| formula | symmetry | system | method | result | experiment |
|---|---|---|---|---|---|
| Ag3VSe4 | Imm2 | - | DFT-PBEsol | electronic density of states near the Fermi level (within about 0.4 eV) 0.330 states/eV per atom; spin polarization near EF -6.38 %; largest local magnetic moment (spin contribution) 0.550 μB | - |
| AlGa₅N₅As | P6̄m2 | - | vdW-DF-C09 | electronic density of states near the Fermi level (within about 0.4 eV) 0.119 states/eV per atom | - |
| URh₂Si₂ | Fmmm | biaxial ε∥ = +0.75%, (110) plane | PBEsol+SOC | electronic density of states near the Fermi level (within about 0.4 eV) 1.313 states/eV per atom; largest local magnetic moment (spin contribution) 1.339 μB; highest atom-resolved orbital moment mL in absolute value 2.069 μB | URh2Si2 (I4/mmm): ordered moment = 1.96 μB (for U, at 4.2 K, by neutron diffraction, on a polycrystal) |
| Ca2Cu6P5 | I4/mmm | -2.4% biaxial strain in the (001) plane | DFT-PBEsol | electronic density of states near the Fermi level (within about 0.4 eV) 0.217 states/eV per atom; energy relative to the unstrained structure 9.996 meV/atom; direction-averaged in-plane stress σip (positive for tension) -4.451 GPa | - |
| Fe₂RuNi₂Cu | C2 | FM configuration | DFT-HSE06 | electronic density of states near the Fermi level (within about 0.4 eV) 0.392 states/eV per atom; spin polarization near EF -30.21 %; largest local magnetic moment (spin contribution) 3.289 μB | - |
| URuB₄ | Cmmm | +1% strain applied along the [001] axis | rev-vdW-DF2 | electronic density of states near the Fermi level (within about 0.4 eV) 0.975 states/eV per atom | - |
| Ba₄Cu₂Au | P1 | chemically ordered, P1 | DFT-HSE06 | electronic density of states near the Fermi level (within about 0.4 eV) 0.659 states/eV per atom | - |
| SnCu₃O₄ | Pc | - | DFT (LDA) | electronic density of states near the Fermi level (within about 0.4 eV) 0.622 states/eV per atom; spin polarization near EF -10.17 %; largest local magnetic moment (spin contribution) 0.184 μB | - |